We ran r2SCAN meta-GGA on Zr2Ti3VN8 (Cm, #8) and found that its density of states N(E) averaged over approximately E_F ± 0.4 eV is 0.119 states/eV per atom.

We ran HSE06 hybrid DFT on neutral antisite vanadium on the Au sublattice in V2MoAu (P4/mmm, #123) (32-atom simulation cell) and found that its density of states N(E) averaged over approximately E_F ± 0.4 eV is 0.785 states/eV per atom.

When Mo substituting for Ta in Hf2Ta2CN3 (P-3m1) (1 in 8) is calculated with r²SCAN+SOC, the density of states N(E) averaged over approximately E_F ± 0.4 eV is 0.287 states/eV per atom.

We ran HSE06 hybrid DFT on Sr3Ti2O6 (I4/mmm, #139) and found that its density of states N(E) averaged over approximately E_F ± 0.4 eV is 0.162 states/eV per atom.

We ran r²SCAN+rVV10 on Mo2Ga2C (P63/mmc) and found that its density of states N(E) averaged over approximately E_F ± 0.4 eV is 0.385 states/eV per atom.

When Ta2Mo2C3 (P-1, #2) is calculated with HSE12s+SOC, the density of states N(E) averaged over approximately E_F ± 0.4 eV is 0.319 states/eV per atom.

We ran DFT (PBEsol) on TiGa (P-1) (remark: doubtful: it relaxed to a cell whose proportions differ from the given one's by over 8%) and found that its density of states N(E) averaged over approximately E_F ± 0.4 eV is 0.776 states/eV per atom.

We ran DFT (PBEsol) on V_Au (q = 0) (next to 4 Ag and 8 Au) in Au3Ag (Cmmm, #65) (32-atom simulation cell) and found that its density of states N(E) averaged over approximately E_F ± 0.4 eV is 0.276 states/eV per atom.

When Sc5AsSe4 (Immm) is calculated with DFT-LDA, the density of states N(E) averaged over approximately E_F ± 0.4 eV is 0.571 states/eV per atom.

When Ga_Sb in Mg3Pd4Sb (R-3m, #166) (1 in every 4 substituted) is calculated with r2SCAN meta-GGA, the density of states N(E) averaged over approximately E_F ± 0.4 eV is 0.316 states/eV per atom.

When Cu substituting for Au (6-fold site) in Ni3Au3Te8 (R-3m) (1 in 6) is calculated with r²SCAN+SOC, the density of states N(E) averaged over approximately E_F ± 0.4 eV is 0.609 states/eV per atom.

We ran DFT (PBEsol) on Al_Sn in paolovite (Pd2Sn) (1 in every 8 substituted) and found that its density of states N(E) averaged over approximately E_F ± 0.4 eV is 0.335 states/eV per atom.

When Fe10Ga5Sn (Immm, #71) is calculated with r2SCAN meta-GGA, the density of states N(E) averaged over approximately E_F ± 0.4 eV is 0.568 states/eV per atom, the spin polarisation near the Fermi level is -42.94 % and the largest local spin magnetic moment μ_spin is 2.657 μB.

We ran GFN1-xTB (tight binding) on Te substituting for Se (site 3 of 3) in NbMo3S2Se6 (P-6m2) (1 in 18) (remark: doubtful: it relaxed to a cell whose proportions differ from the given one's by over 8%) and found that its density of states N(E) averaged over approximately E_F ± 0.4 eV is 0.315 states/eV per atom.

We ran DFT-LDA on S substituting for C (site 2 of 3) in Zr8C5N3 (R-3m) (1 in 10) and found that its density of states N(E) averaged over approximately E_F ± 0.4 eV is 0.269 states/eV per atom.

We ran AM05 on MnCo2Ge (Fm-3m, #225) and found that its density of states N(E) averaged over approximately E_F ± 0.4 eV is 0.441 states/eV per atom, its spin polarisation near the Fermi level is 54.14 % and its largest local spin magnetic moment μ_spin is 2.996 μB. In the lab, MnCo2Ge (Fm-3m) shows an ordered moment of 3.25 μB (for Mn, XMCD).